SG4 gives the (11-20) surface of CdIn4Sb4S [R3m] (9.1 Å film) a calculated band gap of 0.94 eV.
DFT (r2SCAN) predicts that dolerophanite (Cu2SO5) has a lattice constant a of 9.362 Å, a unit cell dimension b of 6.277 Å and a unit-cell parameter c of 7.671 Å. As measured, it has a = 9.355, b = 6.312, c = 7.628 Å (monoclinic dolerophanite, C2/m setting, x-ray diffraction, on the paper's own axes).
DFT-PBEsol predicts that the neutral silicon vacancy (next to 3 Mn, 1 Si and 5 Y) in Y2MnSi2 (yttrium manganese silicide) [#12] (30-atom supercell) has an average outward relaxation of the first-neighbor shell around the defect of 0.002 Å and a maximum host-atom displacement of 0.102 Å.
DFT-PBEsol predicts that CaCu2In intermetallic [#51] has an atomic volume of 18.6 Å3/atom.
BEEF-vdW gives Pt substituting for Ag in Ag4Zn [C2/m] (1 in 24) (remark: doubtful: it includes the strain energy of another functional's geometry) a substitution energy of -0.43 eV.
rVV10 gives SiSe2 [#115] an atomic volume of 25.4 Å3/atom. In experiments on SiSe2 (Ibam), the volume is 28.25 Å³/atom (diffraction).
DFT (r2SCAN) predicts that a (100)-oriented surface of Pd7BiTe2 (palladium bismuth telluride) [#139] (slab thickness = 6.5 Å) has a calculated band gap of 0.00 eV.
DFT-PBEsol gives YScGe2 (yttrium scandium germanide) [#26] (remark: without LO-TO splitting) a highest phonon wavenumber at q = 0 (without LO–TO splitting) of 231 cm⁻¹.
DFT-PBEsol gives HgSb2Se2Cl2 [C2/m] a formation energy per atom of -0.44 eV per atom.
N12 predicts that a (110)-oriented surface of Hf3Se (hafnium selenide) [#63] (slab thickness = 10.1 Å) has a mean density of states in a window of roughly ±0.2 eV centred on EF of 0.999 states/eV per atom.
DFT (r2SCAN) predicts that lutetium incorporated on the barium sublattice in BaSrCa2Cu intermetallic [#10] (1 in every 6 substituted) has a mean density of states in a window of roughly ±0.4 eV centred on EF of 0.972 states/eV per atom.
DFT (r2SCAN) gives the (100) surface of HfSbTe [Immm] (5.8 Å film) a WF of 3.96 eV.
DFT-PBEsol predicts that the (110) surface of TiNbMoAl [P4mm] (9.2 Å film) has a mean density of states in a window of roughly ±0.2 eV centred on EF of 0.868 states/eV per atom.
r²SCAN-L gives a neutral silver antisite on the magnesium site in MgAg5Zn2 intermetallic [#140] (32-atom simulation cell, with respect to the elemental phases) (remark: doubtful: it includes the strain energy of another functional's geometry) a formation energy E_f of 0.36 eV.
DFT-PBEsol predicts that a (10-10)-oriented surface of Mn5Ni intermetallic [#189] (slab thickness = 3.7 Å) has a mean distance to the closest neighbouring atom of 2.233 Å, a film thickness (nucleus to nucleus) of 2.240 Å and a shortest interatomic distance d_min of 2.143 Å.
DFT (r2SCAN) gives Hf2Ni intermetallic [#140] (remark: doubtful: the average over energy may be far from the value at the Fermi level itself, and can even change the other way) a mean density of states in a window of roughly ±0.4 eV centred on EF of 1.042 states/eV per atom.
optB86b-vdW predicts that gold incorporated on the ruthenium sublattice in L12 NbRu3 (1 in every 24 substituted) (remark: doubtful: it includes the strain energy of another functional's geometry) has a substitution energy of -0.14 eV.
rev-vdW-DF2 gives Y3LuSi4 (yttrium lutetium silicide) [#8] a calculated band gap of 0.00 eV.
rVV10 gives ZrSe2I2 [C2/m] a bulk elastic modulus of 21 GPa.
hybrid DFT (HSE06) predicts that the (0001) surface of Pt3Sn [P63/mmc] (9.2 Å film) (remark: doubtful: it includes the strain energy of another functional's geometry) has a specific surface energy of 1.25 J/m^2.
DFT-PBEsol predicts that Pd3AuCu4Sn4 [I4mm] has a calculated band gap of 0.00 eV.
optPBE-vdW predicts that the neutral nickel vacancy in EuNiGe3 (europium nickel germanide) [#107] (25-atom supercell) has a mean density of states in a window of roughly ±0.4 eV centred on EF of 1.139 states/eV per atom, a near-EF spin polarization of 71.68 %, a net spin magnetic moment per cell of 33.71 μ_B and a maximum spin magnetic moment on a single atom of 6.498 μ_B.
BLYP predicts that a neutral O vacancy in tetragonal ZrOS [P4/nmm] (24-atom cell) has a calculated max. energy gap near EF of 1.171 eV and a calculated highest occupied to lowest unoccupied eigenvalue gap of 1.171 eV.
hybrid DFT (HSE06) gives F substituting for B in Ba2Pd6BAs [R-3m] (1 in 4) a mean density of states in a window of roughly ±0.4 eV centred on EF of 0.364 states/eV per atom.